DFT results

Q: What does PBE give for Sn replacing Ga (site 3 of 6) in Ga3AsSb2 (Pm, No. 6) (1/12 substitution) (remark: doubtful: it includes the strain energy of another functional's geometry)?
A: The ΔE_sub is 0.7 eV.

Q: What does PBE give for K replacing Cs in vacancy-ordered double perovskite Cs2TeCl6 (1/8 substitution)?
A: The calculated largest energy gap near the Fermi level is 2.721 eV and the calculated energy of the lowest unoccupied state relative to the highest occupied state is 2.721 eV.
Experiment gives undoped Cs2TeCl6 (Fm-3m) an optical gap of 3.15 eV (powder, 300 K, UV-vis absorption).

Q: What does PBEsol give for a neutral Al antisite on the P site (site 2 of 2) in Al8P4Sb3As (R3m, No. 160) (32-atom supercell) (remark: doubtful: the moment doesn't fit the electron count, so bands are partly filled on this k-mesh)?
A: The total magnetization of the cell is 1.559 μB and the max. atomic spin moment ms is 0.118 μB.

Q: What does r2SCAN give for a neutral P vacancy in In4NPAs2 (R3m, No. 160) (32-atom supercell)?
A: The density of states N(E) averaged over approximately EF ± 0.4 eV is 0.124 states/eV per atom.

Q: What does PBEsol give for Ta2TiC3 (001) (Immm, No. 71) (4.7 Å thick film)?
A: The work function Φ is 4.2 eV.

Q: What does revPBE give for ordered Sn0.5Ge0.5 (F-43m, No. 216)?
A: The density of states N(E) averaged over approximately EF ± 0.4 eV is 0.080 states/eV per atom.

Task: estimate the PBEsol result for Pd (111) (9.0 Å thick film).
Answer: γ_surf 1.7 J/m²
When Pd (fcc, Fm-3m) is measured, the mean surface energy is 2.1 J/m².

Q: What does PET-OMat-S (machine-learned potential) give for YAg4In (F-43m, No. 216)?
A: The V/N is 21 Å^3/atom.

Task: estimate the PBE+D3(BJ) result for a nanosheet of TiSnSe4 (C2/m, No. 12) (2-layer).
Answer: work function Φ 5.7 eV

Q: What does PBE give for the (10-10) surface of Fe2P-type Pt2Ge (P-62m) (17.8 Å film)?
A: The calculated electronic band gap is 0.0 eV.

Task: estimate the LDA result for HfSiO4 (010) (Cmmm, No. 65) (13.0 Å thick film).
Answer: electron affinity χ 6.1 eV

Task: estimate the PBE result for the (100) surface of Ga2AlAs3 (I-4m2) (8.1 Å film).
Answer: γ_surf 0.6 J/m²

Q: What does r2SCAN give for a neutral As antisite on the Pd site in CaPd2As2 (I4/mmm, No. 139) (25-atom supercell)?
A: The density of states N(E) averaged over approximately EF ± 0.4 eV is 0.342 states/eV per atom.

Task: estimate the PBE result for Nb replacing Zr (4-fold site) in ordered Zr0.75Ti0.25O2 (I-42m, No. 121) (1/12 substitution).
Answer: lattice parameter a 5.064 Å, unit-cell edge length c 10.55 Å, average nearest-neighbor distance at the 4-coordinate dopant site 1.980 Å and volume change per atom -0.290 %

Q: What does PET-OMat-S (machine-learned potential) give for PtPd3Ge4 (Cmc2_1, No. 36)?
A: The heat of formation is -0.5 eV/atom.

Q: What does PET-OMAD-S (machine-learned potential) give for MgZn2S2Se (P3m1, No. 156)?
A: The elastic constant C44 is 19.89 GPa.

Q: What does r²SCAN+D3(BJ) give for Sb replacing S (site 2 of 4) in ordered W0.75Mo0.25S2 (P-6m2, No. 187) (1/24 substitution)?
A: The ΔE_sub is 3.1 eV.

Q: What does PBE+D3(BJ) give for a neutral Mo antisite on the Ti site in TiMoS4 (P-6m2, No. 187) (24-atom supercell)?
A: The average nearest-neighbor outward relaxation at the defect site is -0.011 Å and the largest displacement magnitude among host-lattice atoms is 0.020 Å.

Q: What does LDA give for LaHg2 (11-20) (P6/mmm, No. 191) (7.5 Å thick film)?
A: The density of states N(E) averaged over approximately EF ± 0.2 eV is 0.834 states/eV per atom.

Q: What does HSE06@PBE give for the (110) surface of orthorhombic tridymite (SiO2) (C222_1, No. 20) (4.4 Å thick film)?
A: The calculated electronic band gap is 7.3 eV.
In the lab, bulk SiO2 (amorphous) shows a band gap of 8.9 eV (approximate).

Q: What does PBE give for a neutral Ga antisite on the As site in CuAu-I Ga0.5Al0.5As (32-atom supercell) (remark: doubtful: the moment doesn't fit the electron count, so bands are partly filled on this k-mesh)?
A: The calculated largest energy gap near the Fermi level is 0.333 eV and the calculated energy of the lowest unoccupied state relative to the highest occupied state is 0.000 eV.

Task: estimate the PET-OMAD-S+D3(BJ) (machine-learned potential) result for WMoS2Te2 (Cm, No. 8).
Answer: lowest Γ-point phonon frequency excluding acoustic modes (imaginary reported as negative) 136.0 cm-1

Task: estimate the PBEsol result for Pb3GeSn2 (Imm2).
Answer: heat of formation 0.2 eV/atom

Q: What does PBEsol give for Cd2ZnSe3 (100) (I-4m2, No. 119) (4.3 Å thick film)?
A: The electron affinity χ is 3.8 eV.

Q: What does LAK give for Mg replacing Sb (site 1 of 2) in GeSb2S4 (R3m, No. 160) (1/8 substitution)?
A: The calculated largest energy gap near the Fermi level is 0.735 eV and the calculated energy of the lowest unoccupied state relative to the highest occupied state is 0.000 eV.

Q: What does r²SCAN+D4 give for InSbTe3 (R3m)?
A: The density of states N(E) averaged over approximately EF ± 0.4 eV is 0.196 states/eV per atom.

Q: What does LDA give for ScGaAlN3 (110) (I4mm, No. 107) (8.6 Å thick film)?
A: The calculated minimum direct band gap is 1.542 eV.

Task: estimate the HSE06@PBE result for Mg2ZnO3 (10-10) (P-3m1, No. 164) (5.2 Å thick film).
Answer: calculated electronic band gap 2.9 eV

Task: estimate the PET-OMAD-S (machine-learned potential) result for KRbH2 (P4/mmm).
Answer: V/N 24 Å^3/atom

Q: What does AM05 give for InGa2Al2Sb2As3 (Cm) (remark: doubtful: the gap is so narrow that the bands may be inverted)?
A: The conduction-band effective mass is 0.03 m0.

Task: estimate the PBEsol result for ZrTaC2 (P4/mmm, No. 123) (remark: doubtful).
Answer: density of states N(E) averaged over approximately EF ± 0.4 eV 0.286 states/eV per atom and mixing energy relative to TaC and ZrC in the Fm-3m structure -6.027 meV/atom

Q: What does r2SCAN give for Ga13Ge2 (R-3m, No. 166)?
A: The lattice parameter a is 8.317 Å and the unit-cell edge length c is 17.47 Å.